In experiments on PbTe (Fm-3m), the band gap is 0.19 eV (rock salt, 4 K, earlier experiment). When rock-salt PbTe (Fm-3m) is calculated with B3PW91, the computed energy gap is 1.60 eV.

We ran LDA on InSe<sub>2</sub>Tl (I4/mcm) and found that its DOS near E<sub>F</sub> (about ±0.2 eV) is 0.289 states/eV per atom.

We ran TPSS on HfPt<sub>6</sub>Si<sub>2</sub> (P-6) (under 9 GPa pressure) and found that its DOS near E<sub>F</sub> (about ±0.2 eV) is 0.187 states/eV per atom.

We ran LDA on Rb2MnF4 (I4/mmm) (+1.5% biaxial strain in the (001) plane, other dimensions held) and found that its net magnetization is 0.00 μB/atom.

Measurements on unstrained CuTi (P4/nmm) find a volume of 14.22 Å³/atom (diffraction). When B11 CuTi (biaxial ε<sub>∥</sub> = +1.5%, (001) plane) is calculated with LDA, the atomic volume is 13.6 Å³/atom.

When Zn2STe (R3m) (+0.8% biaxial strain in the (0001) plane) is calculated with PBEsol (remark: without LO-TO splitting), the top zone-centre optical mode is 296 1/cm.

We ran PBEsol on AlInN<sub>3</sub>Sc (P3m1) and found that its modulus of rigidity (Hill average) is 127.1 GPa, its Young's modulus (Voigt–Reuss–Hill average) is 318.1 GPa, its elastic stiffness coefficient c<sub>11</sub> is 404.9 GPa, its elastic stiffness coefficient c<sub>12</sub> is 134.2 GPa and its elastic stiffness coefficient c<sub>13</sub> is 99.75 GPa.

We ran TASK on ordered Cd<sub>0.75</sub>Zn<sub>0.25</sub>S (P-43m) and found that its computed energy gap is 2.81 eV.

When FeMnPt<sub>6</sub> (P4/mmm) is calculated with PBEsol, the net magnetization is 1.09 μB/atom.

We ran PBE on NaReS4 (I41/amd) and found that its computed direct band gap is 0.483 eV.

We ran GW (G0W0 from PBE) on ZnSiN2 (P3m1) (at 3 GPa) and found that its computed direct band gap is 1.861 eV.

We ran PET-OMat-S (machine-learned potential) on hR3-CaSi<sub>2</sub> (biaxial ε<sub>∥</sub> = -2.4%, (0001) plane) and found that its lowest optical phonon frequency at Γ (imaginary shown as negative) is 156.2 1/cm.

When Ag4TeO5 (P-1) (+2% biaxial strain in the (010) plane, other dimensions held) is calculated with mBJ (remark: doubtful: the k-points may have missed a band edge, or a crossing of bands), the computed energy gap is 0.66 eV.

We ran PBEsol on Co<sub>2</sub>CrCuO<sub>4</sub> (C2/m) (biaxial ε<sub>∥</sub> = -1%, (001) plane) and found that its atomic volume is 9.8 Å³/atom.

We ran MACE-MPA-0 (machine-learned potential) on NbS<sub>2</sub> (I4<sub>1</sub>/amd) and found that its atomic volume is 20.4 Å³/atom.

When unstrained NNaO2 (Imm2) is measured, the volume is 13.83 Å³/atom (diffraction). When NNaO<sub>2</sub> (Imm2) (biaxial ε<sub>∥</sub> = -1.2%, (100) plane) is calculated with PET-OMat-S (machine-learned potential), the atomic volume is 13.8 Å³/atom.